Simulation summary

K3 O8 Ta1 in I4̄2m, no. 121, (001) plane strained biaxially by +1.5% by r²SCAN -> cell volume per atom 15.3 A^3/atom
As3 B4 Bi5 In4 in Pmm2, no. 25 by PET-MAD-S 1.6 (machine-learned potential) (remark: doubtful: it relaxed to a cell whose proportions differ from the given one's by over 8%) -> cell volume per atom 25.8 A^3/atom
Cr2 O3 S3 in Cmmm, no. 65 by GGA-PBEsol -> cell volume per atom 16.1 A^3/atom
Be1 Cd2 S2 Se1 in P3m1, no. 156 by PET-OMAD-S (machine-learned potential) -> cell volume per atom 22.1 A^3/atom
ordered Sn₀.₅Ge₀.₅ in P6₃/mmc, no. 194 by GGA-PBEsol -> cell volume per atom 23.8 A^3/atom
KLaTi2O6 in Pmm2 by r²SCAN -> cell volume per atom 11.9 A^3/atom
ordered Mg₀.₅Cd₀.₅O in P4/mmm, no. 123 by RPBE -> cell volume per atom 12.4 A^3/atom
As2 Nb1 P2 W1 in Cm, no. 8 by GGA-PBEsol -> cell volume per atom 16.2 A^3/atom
Nb1 W1 in Cmmm, no. 65, -1.5% [010] uniaxial strain by r²SCAN -> cell volume per atom 16.7 A^3/atom
Ca1 Ga2 in P6₃/mmc, no. 194 by GGA-PBEsol -> cell volume per atom 20.4 A^3/atom
spinel zinc indate in Fd3̄m, no. 227, -1.2% [001] uniaxial strain by GGA-PBE -> cell volume per atom 13.2 A^3/atom
ordered Sn₀.₂₅Ge₀.₇₅Se in Pm, no. 6 by GGA-PBEsol -> cell volume per atom 23.1 A^3/atom
ZrTeSe4 in Cmmm, at 1.5 GPa by GGA-PBEsol -> cell volume per atom 26.8 A^3/atom
Ba1 Be1 S4 in P2₁/c, no. 14 by PET-MAD-S 1.6 (machine-learned potential) -> cell volume per atom 22.0 A^3/atom
F1 H1 Hf2 in P4̄m2, no. 115, external pressure of 6 GPa by DFT-LDA -> cell volume per atom 12.6 A^3/atom
Co1 O2 Zn1 in P3m1, no. 156, FM state by GGA-PBEsol -> cell volume per atom 11.5 A^3/atom
Hf2 N3 Zr2 in R3m, no. 160 by GGA-PBE -> cell volume per atom 13.6 A^3/atom
O5 Sn1 W1 in Amm2, no. 38 by r²SCAN -> cell volume per atom 13.9 A^3/atom
Cu1 Th2 in I4/mcm, no. 140 by r²SCAN -> cell volume per atom 25.5 A^3/atom [experiment: volume 26.00 Å³/atom (diffraction)]
In1 Te3 Zr2 in P3̄m1, no. 164 by PET-OMat-S (machine-learned potential) -> cell volume per atom 28.9 A^3/atom
HfZrSi2O8 in I-4m2, +2.4% uniaxial strain along [100] by PET-MAD-S 1.6 (machine-learned potential) -> cell volume per atom 11.0 A^3/atom
Fe5 Ni1 in C2/m, no. 12, -1.2% [010] uniaxial strain by PET-OMat-S (machine-learned potential) -> cell volume per atom 11.5 A^3/atom
ordered Ba₀.₅Ca₀.₅ZrO₃ in P4/mmm, no. 123, relaxed from P4/mmm polymorph 2 by rigid-ion Morse (force field) -> cell volume per atom 14.4 A^3/atom
C1 Cr1 Ge1 V2 in Cmcm, no. 63 by GGA-PBE -> cell volume per atom 12.0 A^3/atom
Al2 As3 Ga1 in Imm2, no. 44, -2.4% [100] uniaxial strain by DFT-LDA -> cell volume per atom 22.1 A^3/atom
Sb10 Te3 in R3̄m, no. 166, (0001) plane strained biaxially by +1.5% by PET-OMat-S (machine-learned potential) -> cell volume per atom 33.3 A^3/atom [experiment: unstrained Sb10 Te3 (R-3m): volume 30.84 Å³/atom (293 K, diffraction)]
As1 B2 N1 in C2/m, no. 12 by GFN1-xTB (tight binding) (remark: doubtful: the cells may differ in a second way, such as a distortion that only some of them made, so their differences needn't come from the stated change) -> cell volume per atom 10.2 A^3/atom
F2 Nb1 S1 in P4/mmm, no. 123, (001) plane strained biaxially by -1.5% by SevenNet-l3i5 (machine-learned potential) -> cell volume per atom 19.8 A^3/atom
copper(II) orthovanadate (Cu₃V₂O₈) in P1̄, no. 2 by PBE+U -> cell volume per atom 14.4 A^3/atom [experiment: Cu3V2O8 (P21/c): volume 11.40 Å³/atom (diffraction)]
Ba1 Cu1 O4 Pb1 in I4mm, no. 107, (100) plane strained biaxially by +2.25% by PET-MAD-S 1.6 (machine-learned potential) -> cell volume per atom 14.4 A^3/atom
C1 Ge1 Si2 in Cm, no. 8 by GFN1-xTB (tight binding) -> cell volume per atom 16.5 A^3/atom
Cl8 Li6 Ni1 in Fm3̄m, no. 225 by DFT-LDA -> cell volume per atom 16.1 A^3/atom